First-principles data

Within DFT-r2SCAN, pyrochlore PbSnO₃ (P = 4 GPa) is found to have a lattice constant a of 10.53 Å, a density of 8.520 g/cm³, a mean distance to the nearest neighbour of 2.152 Å, a shortest distance from O to its first shell of neighbours of 2.046 Å, a longest distance from O to its first shell of neighbours of 2.046 Å and a change in volume of -2.692 %. As measured, PbSnO3 (phase not stated) at ambient pressure has a density of 8.1 g/cm³. As measured, PbSnO3 (Fd-3m) at ambient pressure has a = 10.719 Å (diffraction). wolframite-type NiMoO4 (space group P2/c) (+1.6% uniaxial strain along [010]) was studied in DFT-HSE06, where its lattice constant a equals 4.579 Å, its lattice constant b equals 5.777 Å, its lattice constant c equals 4.839 Å, its density equals 5.674 g/cm³, its mean distance to the nearest neighbour equals 1.849 Å and its shortest distance from Ni to its first shell of neighbours equals 2.040 Å. ScGe₂BiTe₅ (space group P3m1, #156) was studied in r2SCAN+rVV10, where its lattice constant a equals 4.231 Å, its lattice constant c equals 17.23 Å, its density equals 6.450 g/cm³, its mean distance to the nearest neighbour equals 2.942 Å, its shortest distance from Bi to its first shell of neighbours equals 3.012 Å and its longest distance from Bi to its first shell of neighbours equals 3.323 Å. ordered TiSe₁.₅Te₀.₅ (space group P3m1, #156) was studied in r2SCAN+rVV10, where its lattice constant a equals 3.550 Å, its lattice constant c equals 13.15 Å, its density equals 5.325 g/cm³ and its mean distance to the nearest neighbour equals 2.607 Å. Within DFT-r2SCAN, Ir₇RhNi₂ (space group P3m1, #156) (uniaxial [0001] strain of +3%) is found to have a lattice constant a of 2.688 Å, a lattice constant c of 21.96 Å, a density of 18.92 g/cm³, a mean distance to the nearest neighbour of 2.643 Å, a shortest distance from Ni to its first shell of neighbours of 2.592 Å and a longest distance from Ni to its first shell of neighbours of 2.688 Å. Hf2FeIr3 (space group Cmmm) (+1.5% uniaxial strain along [001]) was studied in DFT-PBEsol, where its lattice constant a equals 3.993 Å, its lattice constant b equals 12.22 Å, its lattice constant c equals 3.782 Å, its density equals 17.81 g/cm³, its mean distance to the nearest neighbour equals 2.703 Å and its shortest distance from Ir to its first shell of neighbours equals 2.667 Å. Within DFT-r2SCAN, TiNbMoAl2 (space group P-1) (-1% uniaxial strain along [001]) is found to have a lattice constant a of 5.311 Å, a lattice constant b of 5.319 Å, a lattice constant c of 6.837 Å, a density of 6.005 g/cm³, a mean distance to the nearest neighbour of 2.651 Å and a shortest distance from Al to its first shell of neighbours of 2.606 Å. Zr5SSe9 (space group P3m1) (-3% biaxial strain in the (0001) plane) was studied in HSE06+D3, where its lattice constant a equals 3.650 Å, its lattice constant c equals 31.73 Å, its density equals 5.439 g/cm³, its mean distance to the nearest neighbour equals 2.643 Å, its shortest distance from Zr to its first shell of neighbours equals 2.541 Å and its longest distance from Zr to its first shell of neighbours equals 2.671 Å.